Q: What does PBE give for the (001) face of monoclinic YNbO₄ (yttrium niobate) (P2/c, no. 13) (8.0 Å thick)?
A: The avg. NN distance r_NN is 1.938 Å, the film thickness (nucleus to nucleus) is 7.295 Å and the shortest interatomic contact is 1.827 Å.

Task: estimate the PBE result for monoclinic Ga₄PAs₂Sb (Cm, no. 8).
Answer: frequency of the lowest Γ-point optical mode (negative values denote imaginary frequencies) 51.17 1/cm

Q: What does PBEsol give for trigonal Cd₂HgSe₃ (P3m1, no. 156) (remark: doubtful)?
A: The c13 is 36.86 GPa, the c33 is 81.12 GPa and the c44 is 12.72 GPa.

Task: estimate the r²SCAN+D3(BJ) result for an Al_Si center in rutile-type silica (1 out of 8).
Answer: calculated widest band gap in the vicinity of the Fermi level 6.637 eV and calculated E_gap (HOMO-LUMO) 0.000 eV
When undoped SiO2 (P42/mnm) is measured, the optical gap is 8.75 eV (single crystal, 290 K, optical absorption threshold).

Task: estimate the PBE result for the (010) face of monoclinic GaAlSe₃ (Cc, no. 9) (6.8 Å thick).
Answer: E_surf 0.10 J m⁻²

Task: estimate the PET-OMat-S (machine-learned potential) result for tetragonal LiLaBi₂ (P4/nmm, no. 129).
Answer: formation energy from the elements -0.74 eV atom⁻¹

Task: estimate the revPBE result for the (11-20) face of rhombohedral Ga₄AlP₅ (R3m, no. 160) (5.7 Å thick).
Answer: E_vac − E_CBM 4.83 eV

Q: What does PBEsol give for a sheet of NbSe2?
A: The vacuum work function is 5.59 eV.

Q: What does PBEsol give for the (10-10) face of hcp nickel (8.5 Å thick)?
A: The E_surf is 2.34 J m⁻².
In the lab, Ni (Fm-3m) shows a mean surface energy of 1.86 J/m² (in ultra high vacuum or helium).

Q: What does optB88-vdW give for the (100) surface of HfSnO4 (Cmmm) (16.9 Å film)?
A: The ionisation energy is 7.66 eV.

Q: What does HSE06 give for the (11-20) face of trigonal ScCuS₂ (P3m1, no. 156) (9.4 Å thick)?
A: The ionisation energy is 5.58 eV.

Q: What does r²SCAN give for Ag2P2Te3S3 (Cm) (remark: doubtful: it includes the strain energy of another functional's geometry)?
A: The formation energy referenced to the C2/m phases of AgPS₃ and AgPTe₃ is 28.30 meV/atom.

Task: estimate the PBEsol result for the (111) face of cubic Cu₂O (copper(I) oxide) (Pn-3m, no. 224) (4.9 Å thick).
Answer: avg. NN distance r_NN 1.824 Å, film thickness (nucleus to nucleus) 3.911 Å and shortest interatomic contact 1.804 Å

Task: estimate the PBE+D3(BJ) result for a sheet of rhombohedral Ga₂SeS (R3m, no. 160) (2-layer-thick film).
Answer: calculated smallest valence-to-conduction band gap at the same k-point 1.720 eV

Q: What does PBEsol give for the (001) face of γ-TiCu (P4/nmm, no. 129) (11.8 Å thick)?
A: The vacuum work function is 4.20 eV.

Q: What does r²SCAN give for an Al_Ni center in orthorhombic FeCo₂Ni (Cmmm, no. 65) (Al doping level: 25%)?
A: The DOS near E_F (about ±0.4 eV) is 0.869 states/eV per atom, the spin polarization around the Fermi energy is -65.88 %, the total magnetic moment per cell is 27.34 Bohr magnetons and the largest local magnetic moment (spin contribution) is 2.916 Bohr magnetons.

Task: estimate the PBE result for NaCl-type zinc sulphide.
Answer: maximum zone-centre phonon frequency ω_max of the modelled cell 264.7 1/cm

Task: estimate the PBE+D3(BJ) result for a sheet of rhombohedral Zn₂NCl (R3m, no. 160) (2-layer-thick film).
Answer: avg. NN distance r_NN 2.052 Å, thickness between the outermost atoms 9.983 Å and mean interlayer d-spacing 6.491 Å

Task: estimate the PBE+D3 result for the (110) face of 3C-silicon carbide (F-43m, no. 216) (10.8-Å-thick slab passivated with hydrogen).
Answer: calculated smallest valence-to-conduction band gap at the same k-point 1.906 eV
When bulk SiC (cubic, F-43m) is measured, the smallest direct gap is 6.0 eV (300 K).

Task: estimate the PBE result for a sheet of V₂Cl₂FBr₃ (remark: doubtful).
Answer: vacuum work function 5.79 eV

Task: estimate the HSE06@PBE result for tetragonal NaC (sodium carbide) (I4₁/acd, no. 142).
Answer: calculated smallest valence-to-conduction band gap at the same k-point 4.731 eV

Q: What does AM05 give for a (11-20) film of CdHgTe2 (about 7 Å thick ({110} on the underlying cubic axes), with Se for the outermost Te)?
A: The E_vac − E_CBM is 4.47 eV.

Q: What does SevenNet-0 (machine-learned potential) give for a neutral H interstitial in Mg2ZnO3 (P-3m1) (48-atom cell, from the pure elements)?
A: The E_f is 2.66 eV.

Q: What does PBE give for Hf substituting for Zr (site 3 of 3) in Zr5Al2C3 (C2/m) (1 in 15)?
A: The DOS near E_F (about ±0.4 eV) is 0.333 states/eV per atom.